DFT results

Calculations on antifluorite dimagnesium germanide [Fm-3m] with G0W0 with spin-orbit coupling yield a computed band gap of 0.69 eV. In experiments on it, the band gap is 0.57 eV.
With r²SCAN, we obtain for tetragonal ordered CuIn0.5Al0.5Te2 [I-4] a computed band gap of 0.95 eV.
Calculations on Heusler ScNi2In with r²SCAN yield a magnetic moment of 0.00 μB/atom.
Calculations on the (110) surface plane of orthorhombic LiRa3Ti5Ta3O21 [Cmc2_1] with r²SCAN yield a surface energy of 1.22 J/m2.
Calculations on In2GeTe [I-42d] with HSE yield a computed least direct gap of 0.40 eV and a computed band gap with spin-orbit coupling of 0.22 eV.
Calculations on orthorhombic Ag2HgSiSe3S [Pmn2_1] with r2SCAN+rVV10 with the gap of HSE06, with independent particles yield a highest principal refractive index at 1550 nm of 2.75.
Calculations on Li2CdGeO4 [Pmn21] with HSE yield a computed band gap of 4.20 eV.
With r2SCAN+rVV10, we obtain for the (001) surface of MgHgZn2Se4 [I-42m] a surface energy of 0.63 J/m2.
With r²SCAN, we obtain for orthorhombic La3PtSi2 [Pnma] (remark: the magnetic order is undecided) a magnetic moment of 0.14 μB/atom.
With Boltzmann equation in r2SCAN, we obtain for trigonal GaGeO3 [P-31m] a share of the lattice thermal conductivity that is tunnelling between modes at 300 K by the Boltzmann equation in r2SCAN of 1.58 %, a ratio of the best direction's lattice thermal conductivity to the worst's at 300 K by the Boltzmann equation in r2SCAN of 1.50, a lattice thermal conductivity in its worst direction at 300 K by the Boltzmann equation in r2SCAN of 20.05 W/(m K), a mean width of the phonons, as a share of their frequency, at 300 K by the Boltzmann equation in r2SCAN of 1.28 %, a mean lattice thermal conductivity at 300 K by the Boltzmann equation in r2SCAN of 26.69 W/(m K) and a mean lattice thermal conductivity in r2SCAN at 300 K in grains of 20 nm of 5.06 W/(m K).
Calculations on Sc5Sb4S [I4/mmm] with r²SCAN yield a density of 5.15 g/cm³, an energy above competing phases of 55 meV/atom, a cohesive energy of 4.60 eV/atom and a states at Fermi level of 0.26 per eV per atom.
With r2SCANh, we obtain for orthorhombic BaCdO2 [Pnma] a computed least direct gap of 2.30 eV, a density of 6.96 g/cm³ and an energy above competing phases of -23 meV/atom.
Calculations on trigonal BaZrTeO6 [P-31c] with r²SCAN yield a lattice thermal conductivity along a at 300 K by the Boltzmann equation in r2SCAN of 4.51 W/(m K), a lattice thermal conductivity along b at 300 K by the Boltzmann equation in r2SCAN of 4.51 W/(m K), a lattice thermal conductivity along c at 300 K by the Boltzmann equation in r2SCAN of 2.78 W/(m K), a free path beyond which half of the heat is carried at 300 K by the Boltzmann equation in r2SCAN of 18.1 nm, a mean lattice thermal conductivity with one isotope of each element at 300 K by the Boltzmann equation in r2SCAN of 3.97 W/(m K) and a share of the heat-carrying phonons' scattering that is by four-phonon collisions at 300 K by the Boltzmann equation in r2SCAN of 7.5 %.
Calculations on cubic TiW3N4 [Pm-3m] with r2SCAN, from the optical spectrum yield a plasma energy of the free electrons of 8.58 eV.
With HSE, we obtain for chalcopyrite copper aluminum selenide a computed least direct gap of 2.30 eV and a computed band gap with spin-orbit coupling of 2.26 eV. As measured, CuAlSe2 (I-42d) has a band gap of 2.67 eV (direct) and a band gap of 2.6 eV.
With r2SCAN+rVV10, we obtain for Pb2(SO4)F2 [C2/c] a volume of 14.2 Å³/atom. Measurements on it find a volume of 14.53 Å³/atom (diffraction).
Calculations on triclinic FeVMoO7 [P-1] with r2SCAN+U (remark: without scattering by spins) yield a lattice thermal conductivity along a at 300 K by the Boltzmann equation in r2SCAN+U of 1.85 W/(m K), a lattice thermal conductivity along b at 300 K by the Boltzmann equation in r2SCAN+U of 1.19 W/(m K), a lattice thermal conductivity along c at 300 K by the Boltzmann equation in r2SCAN+U of 1.60 W/(m K), a lattice thermal conductivity in its best direction at 300 K by the Boltzmann equation in r2SCAN+U of 2.00 W/(m K) and a mean lattice thermal conductivity with one isotope of each element at 300 K by the Boltzmann equation in r2SCAN+U of 1.55 W/(m K).
With r²SCAN, we obtain for CrP2O7 [P21] (remark: the magnetic order is undecided) a largest atomic moment of 1.71 μB, a magnetisation of 0.19 T and a lead of parallel spins over the best other order of 6 meV per magnetic atom.
With r2SCAN's bands with HSE06's correction to the gap (with spin-orbit coupling), we obtain for hexagonal Ba3Ir(CN)3 [P6_3/m] (temperature: 600, carriers: holes, doping: 19) a computed band gap with spin-orbit coupling of 1.14 eV.
Calculations on monoclinic mercuric tungstate [P2/c] with r²SCAN yield a magnetic moment of 0.00 μB/atom.
Calculations on CaTi(BO3)2 [R-3] with r2SCAN+U+rVV10 yield a shear modulus of 67 GPa and a Young's modulus of 174 GPa.
Calculations on the (0001) surface plane of trigonal Sb3TeS2 [P-3m1] with r2SCAN+rVV10 yield a work function of 4.34 eV.
With r²SCAN, we obtain for Ba2In2O5 [Ima2] a density of 6.33 g/cm³, an energy above competing phases of 2 meV/atom and a cohesive energy of 4.87 eV/atom.
With r²SCAN, we obtain for trigonal molybdenum sulfoselenide [P-3m1] an electron-phonon coupling λ with 0.05 electrons per atom in r2SCAN of 0.50, a logarithmic mean energy of the phonons that couple with 0.05 electrons per atom in r2SCAN of 20.2 meV, a superconducting temperature by anisotropic theory with 0.05 electrons per atom in r2SCAN of 2.6 K and a superconducting temperature with 0.05 electrons per atom in r2SCAN of 2.6 K.